| Crystal | Symmetry | System | Functional | Result | expt. |
|---|---|---|---|---|---|
| Hg1 Se1 Te2 Zn2 | P1, #1 | - | r2SCAN | a-axis length 4.323 Å; b 7.531 Å; lattice parameter c 11.43 Å | - |
| Co1 Ru3 Sc2 | R-3m, #166 | Au-for-Co substitution (Au_Co), 1 in 4 | r2SCAN | a-axis length 5.130 Å; lattice parameter c 12.54 Å; avg. dopant–NN distance (6 neighbors) 2.651 Å; relative change in volume per atom 2.120 % | - |
| Ag1 Ni12 Sn3 | P4/mmm, #123 | Co-for-Ni substitution (Co_Ni) (site 1 of 5), 8.33% Co | PBEsol | a-axis length 3.677 Å; lattice parameter c 14.60 Å; avg. dopant–NN distance (12 neighbors) 2.570 Å; relative change in volume per atom 0.173 % | - |
| Ag3 O4 Sb1 | P4_122, #91 | - | HSE06 | a-axis length 7.185 Å; lattice parameter c 8.763 Å; density ρ 7.479 g cm⁻³; average nearest-neighbor distance ⟨d_NN⟩ 2.107 Å; mean Ag–neighbor distance (2 nearest neighbors) 2.319 Å | - |
| rutile VO2 | P42/mnm | Se substituting for O, 12.5% Se | r2SCAN | a-axis length 4.991 Å; lattice parameter c 2.902 Å; avg. dopant–NN distance (3 neighbors) 2.429 Å; relative change in volume per atom 21.54 % | - |
| LiC2HO2 | P-1, #2 | - | PBEsol | a-axis length 3.327 Å; b 4.921 Å; lattice parameter c 7.451 Å | a = 3.339, b = 4.93, c = 7.474 Å (120 K, X-ray diffraction, on the paper's own axes) |
| Al4 W1 | P1, #1 | Co-for-Al substitution (Co_Al) (site 5 of 7), 1 in 24 | r2SCAN | a-axis length 5.158 Å; b 5.217 Å; lattice parameter c 9.118 Å; avg. dopant–NN distance (13 neighbors) 2.813 Å; relative change in volume per atom -2.114 % | - |
| Nb4AgSnC2 | P-6m2 | - | r2SCAN | a-axis length 3.198 Å; lattice parameter c 14.04 Å | - |
| Ti5In | Amm2 | - | r2SCAN | a-axis length 4.792 Å; b 2.971 Å; lattice parameter c 15.14 Å; density ρ 5.456 g cm⁻³; average nearest-neighbor distance ⟨d_NN⟩ 2.873 Å; mean Ti–neighbor distance (12 nearest neighbors) 2.936 Å | - |
| NaHCN2 | Pbcm, #57 | - | PBEsol | a-axis length 3.442 Å; b 10.38 Å; lattice parameter c 6.482 Å | a = 3.531, b = 10.358, c = 6.486 Å (diffraction, on the paper's own axes) |
| Ca1 Mg3 Zn8 | Cm, #8 | - | r2SCAN | a-axis length 9.052 Å; b 5.226 Å; lattice parameter c 9.117 Å | - |
| Hf1 Se3 Te3 Zr2 | - | Br-for-Te substitution (Br_Te) (site 3 of 3) in a sheet, 1 in 9 | r2SCAN | a-axis length 3.878 Å; b 20.23 Å; vertical distance between the top and bottom atoms 3.736 Å; avg. dopant–NN distance (3 neighbors) 2.855 Å; relative change in area per atom -0.685 % | - |
| Ni10Sn3 | P63/m | In substituting for Sn, 1 in 6 | r2SCAN | a-axis length 6.992 Å; lattice parameter c 7.685 Å; avg. dopant–NN distance (13 neighbors) 2.689 Å; relative change in volume per atom 0.060 % | - |
| C2 Hf5 Ta1 | P3m1, #156 | - | r2SCAN | a-axis length 3.204 Å; lattice parameter c 15.58 Å | - |
| Ca1 H1 P1 Zn1 | P6_3mc, #186 | - | HSE06 | a-axis length 4.024 Å; lattice parameter c 9.604 Å; density ρ 3.389 g cm⁻³; average nearest-neighbor distance ⟨d_NN⟩ 2.062 Å; shortest interatomic distance d_min 1.711 Å | - |
| Ga9 Hf2 Sc1 | P4/mmm, #123 | - | r2SCAN | a-axis length 4.073 Å; lattice parameter c 12.15 Å | - |
| zircon-type LuCrO4 | - | - | r2SCAN | a-axis length 7.002 Å; lattice parameter c 6.169 Å | a = 7.027, c = 6.2 Å (diffraction) |
| In7 Sn3 | P6_3mc, #186 | - | PBEsol | a-axis length 10.25 Å; lattice parameter c 5.876 Å | - |
| orthorhombic germanium monosulfide | Pnma, #62 | Nb-for-Ge substitution (Nb_Ge), 1 in 16 | r2SCAN+rVV10 | a-axis length 10.60 Å; b 3.603 Å; lattice parameter c 4.347 Å; avg. dopant–NN distance (3 neighbors) 2.532 Å; relative change in volume per atom -2.058 % | - |
| Co1 Mo5 Nb6 | C2/m, #12 | - | r2SCAN | a-axis length 7.813 Å; b 13.58 Å; lattice parameter c 4.512 Å | - |
| SrY3Zn4 | P4/mmm | La substituting for Sr, 1 in 4 | r2SCAN | a-axis length 5.139 Å; lattice parameter c 7.239 Å; avg. dopant–NN distance (14 neighbors) 3.387 Å; relative change in volume per atom -0.271 % | - |
| Cd2 S2 Se1 Zn1 | P3m1, #156 | - | r2SCAN | a-axis length 4.087 Å; lattice parameter c 10.19 Å | - |
| tetragonal SnTiO3 | - | Al-for-Sn substitution (Al_Sn), 10% Al | rVV10 | a-axis length 3.851 Å; lattice parameter c 4.602 Å; avg. dopant–NN distance (4 neighbors) 1.818 Å; relative change in volume per atom -0.376 % | - |
| Al1 Ga2 In3 Sb6 | Pm, #6 | Si-for-Sb substitution (Si_Sb) (next to 1 Ga and 3 In), 1 in 12 | r2SCAN | a-axis length 7.760 Å; b 4.412 Å; lattice parameter c 10.96 Å; avg. dopant–NN distance (4 neighbors) 2.555 Å; relative change in volume per atom -2.152 % | - |
| Pd3Ag5 | Cmmm | Au substituting for Ag (site 2 of 3), 1 in 20 | r2SCAN | a-axis length 7.875 Å; b 8.129 Å; lattice parameter c 4.076 Å; avg. dopant–NN distance (12 neighbors) 2.847 Å; relative change in volume per atom 0.073 % | - |
| Ga4 Zr5 | P6_3/mcm, #193 | - | r2SCAN | a-axis length 8.386 Å; lattice parameter c 5.740 Å | a = 8.35, c = 5.757 Å (Ti5Ga4 type) |
| ordered Mg0.5Zn0.5S | P-4m2, #115 | Sb-for-S substitution (Sb_S), 1 in 16 | r2SCAN | a-axis length 3.920 Å; lattice parameter c 5.643 Å; avg. dopant–NN distance (4 neighbors) 2.662 Å; relative change in volume per atom 2.742 % | - |
| Hg19 Rb5 | I4/m, #87 | Au-for-Hg substitution (Au_Hg) (4-fold site), 1 in 19 | r2SCAN | a-axis length 11.82 Å; lattice parameter c 10.78 Å; avg. dopant–NN distance (4 neighbors) 2.880 Å; relative change in volume per atom -1.117 % | - |
| Br1 S6 Sc6 Te5 | Imm2, #44 | middle pair | r2SCAN | a-axis length 10.43 Å; b 11.86 Å; lattice parameter c 15.15 Å; d_min(Br–Br) 3.738 Å | - |
| In1 Se3 Y1 | P2_1/m, #11 | - | r2SCAN | a-axis length 7.324 Å; b 4.182 Å; lattice parameter c 10.71 Å; density ρ 4.721 g cm⁻³; average nearest-neighbor distance ⟨d_NN⟩ 2.658 Å; β (conventional cell) 109.2 deg | - |
| SrCuGe | P-6m2 | Fe substituting for Cu, 1 in 8 | r2SCAN | a-axis length 4.164 Å; lattice parameter c 4.683 Å; avg. dopant–NN distance (3 neighbors) 2.395 Å; relative change in volume per atom 0.581 % | - |
| strontium carbonate | Imm2, #44 | - | HSE06 | a-axis length 3.846 Å; b 6.913 Å; lattice parameter c 5.200 Å | - |